DFT results

| compound | space group | case | functional | remark | calculated band gap [eV] | experimental value |
|---|---|---|---|---|---|---|
| Ba2Mg3Al | R-3m | - | HSE06 | - | 0.00 | - |
| hexagonal YFCl<sub>2</sub> | P6<sub>3</sub>/mmc, No. 194 | at the lattice parameters of YFBr<sub>2</sub> | LDA (VWN) | - | 4.42 | - |
| orthorhombic AgMg<sub>4</sub>Zn | Cmmm, No. 65 | - | HSE06 | - | 0.00 | - |
| tetragonal SiGe | P-4m2, No. 115 | - | HISS | - | 1.19 | Si0.5Ge0.5 (alloy, amorphous): optical gap = 1.45 eV (film, hydrogenated a-Si,Ge:H, about 50 at.% Ge, glow discharge, Tauc plot) |
| monoclinic YInSc<sub>2</sub>Al<sub>2</sub>N<sub>6</sub> | Cm, No. 8 | shear strain of +3% between the [001] and [010] directions | DD-RSH-CAM | - | 2.46 | - |
| rhombohedral Ga<sub>2</sub>O<sub>3</sub> | R3m, No. 160 | -0.5% isotropic strain within the (0001) plane | optB88-vdW | - | 1.63 | unstrained Ga2O3 (monoclinic, C2/m): band gap = 4.9 eV |
| γ-WO<sub>3</sub> | - | +2% axial strain in the [010] direction | HSE06 | doubtful: the cells may differ in a second way, such as a distortion that only some of them made, so their differences needn't come from the stated change | 2.66 | unstrained WO3 (monoclinic, P21/c): band gap = 2.61 eV (powder, UV-vis diffuse reflectance) |
| rhombohedral InGa<sub>4</sub>P<sub>2</sub>As<sub>3</sub> | R3m, No. 160 | under an applied pressure of 1 GPa | DD-r2SCANH | - | 1.55 | - |
| orthorhombic LaLu<sub>3</sub>S<sub>4</sub>F<sub>4</sub> | Imm2, No. 44 | - | HSE06 | - | 3.26 | - |
| monoclinic LaCuSnS<sub>3</sub> | P2<sub>1</sub>/m, No. 11 | - | vdW-DF3-opt1 | - | 1.25 | - |
| tetragonal Co<sub>2</sub>NiGa<sub>3</sub> | P4/mmm, No. 123 | - | WC | - | 0.00 | - |
| orthorhombic Al<sub>5</sub>N<sub>2</sub>Sb<sub>3</sub> | Imm2, No. 44 | - | HSE06 | - | 0.00 | - |